DFT (r2SCAN) gives Nb₂Sc (space group P3̄m1) a bulk modulus of 117 GPa.

DFT (r2SCAN) predicts that CsAlC₂N₄ (space group Fdd2) has a formation energy of -0.6 eV per atom.

r2SCAN+rVV10 predicts that In₂HgO₂IBr₂ (space group P1̄) has a shear modulus of 12 GPa and a Young's modulus of 29 GPa.

DFT (r2SCAN) predicts that a (101̄0)-oriented surface of AlSb (space group P6₃mc) has a surface energy of 0.7 J/m².

DFT (r2SCAN) predicts that MnNd₂BaSeS₄ (space group I4/mcm) has a density of 5.17 g/cm³ and an energy above competing phases of 14 meV/atom.

r2SCAN+U gives Ba2V3O9 (space group P21) a net magnetic moment of 0.0 μB per atom.

DFT (r2SCAN) gives Zr₃Li₂N₄ (space group R3̄m) a shear modulus of 139 GPa and a Young's modulus of 343 GPa.

DFT (r2SCAN) predicts that Sc2Au3Ga5 (space group Cmc21) has a net magnetic moment of 0.0 μB per atom.

r2SCAN, from the optical spectrum gives Ta₄LaCa₃C₂N₆ (space group R3̄m) a plasma energy of the free electrons of 4.15 eV.

r2SCAN+rVV10 gives SnZnNa₂S₄ (space group Pc) (non-spin-polarized) a formation energy of -1.0 eV per atom.

G0W0 from r2SCAN gives Al₃CoO₆ (space group R3) a theoretical excess of the least direct gap over the band gap by G0W0, before the exciton of 0.01 eV.

DFT (r2SCAN) predicts that a (001)-oriented surface of Fe₂CoTe₃ (space group Pmmn) has a surface energy of 0.1 J/m².

rev-vdW-DF2 gives LiMg2SbP (space group Cmcm) a formation energy of -0.6 eV per atom.

DFT (r2SCAN) gives a (100)-oriented surface of NiCr (space group P4/mmm) a surface energy of 2.6 J/m².

DFT (r2SCAN) gives AgPt₂Ba₂ (space group Immm) a formation energy of -0.7 eV per atom.

DFT (r2SCAN) gives CrYO₄F (space group C2/m) a bulk modulus of 77 GPa.

DFT (r2SCAN) predicts that CsNaSnF6 (space group Pbcn) has a formation energy of -3.0 eV per atom.

DFT (r2SCAN) predicts that a (100)-oriented surface of W₄YbC₄ (space group I4/m) has a surface energy of 2.3 J/m².

hybrid DFT (HSE06) predicts that rutile MgF₂ has a theoretical least direct gap of 9.47 eV. Experimentally, it has a band gap of 12.4 eV (reflectance).

Boltzmann equation in r2SCAN+rVV10 predicts that arsenopyrite-type OsAsS (temperature: 800) has a mean lattice thermal conductivity at 800 K by the Boltzmann equation in r2SCAN of 13.63 W/(m K), a lattice thermal conductivity in its worst direction at 800 K by the Boltzmann equation in r2SCAN of 12.36 W/(m K), a ratio of the best direction's lattice thermal conductivity to the worst's at 800 K by the Boltzmann equation in r2SCAN of 1.26, a mean width of the phonons, as a share of their frequency, at 800 K by the Boltzmann equation in r2SCAN of 0.94 % and a share of the lattice thermal conductivity that is tunnelling between modes at 800 K by the Boltzmann equation in r2SCAN of 1.46 %.

DFT (r2SCAN) gives AlTiMg₂B₈ (space group Pmmm) a net magnetic moment of 0.0 μB per atom.

hybrid DFT (HSE06) predicts that Co₂CaBa₄N₄ (space group P2₁/c) has a theoretical least direct gap of 1.06 eV.

r2SCAN+rVV10 gives a (010)-oriented surface of MoWSe₂S₂ (space group Pm) a surface energy of 1.7 J/m².

r2SCAN+U gives Cu2NiO3 (space group Pmmn) a theoretical band gap of 1.8 eV.

DFT (PBEsol) gives Re₃MoO₈ (space group P2) a shear modulus of 160 GPa and a Young's modulus of 406 GPa.

Boltzmann equation in r2SCAN predicts that calcite-type AlBO3 (space group R-3c) (temperature: 300) has a mean lattice thermal conductivity at 300 K by the Boltzmann equation in r2SCAN of 44.32 W/(m K), a lattice thermal conductivity in its worst direction at 300 K by the Boltzmann equation in r2SCAN of 42.53 W/(m K), a ratio of the best direction's lattice thermal conductivity to the worst's at 300 K by the Boltzmann equation in r2SCAN of 1.06, a mean width of the phonons, as a share of their frequency, at 300 K by the Boltzmann equation in r2SCAN of 0.55 % and a share of the lattice thermal conductivity that is tunnelling between modes at 300 K by the Boltzmann equation in r2SCAN of 1.03 %.

DFT (r2SCAN) predicts that CaInSi (space group P3m1) has a net magnetic moment of 0.0 μB per atom.

r2SCAN+rVV10 predicts that CdTeSe (space group P2₁3) has a formation energy of -0.4 eV per atom.

DFT (r2SCAN) predicts that PtTe (space group R3̄m) has a net magnetic moment of 0.0 μB per atom.

DFT (r2SCAN) predicts that the (10-1) surface of Sc3SiSe2 (space group C2/c) has a surface energy of 0.7 J/m².

r2SCAN+U gives Ta₂SnCoO₈ (space group C2/c) a lowest optical vibration at Γ of 78 cm⁻¹.

DFT (r2SCAN) predicts that MgCa₂Sr₆Te₉ (space group P3̄m1) has a net magnetic moment of 0.0 μB per atom.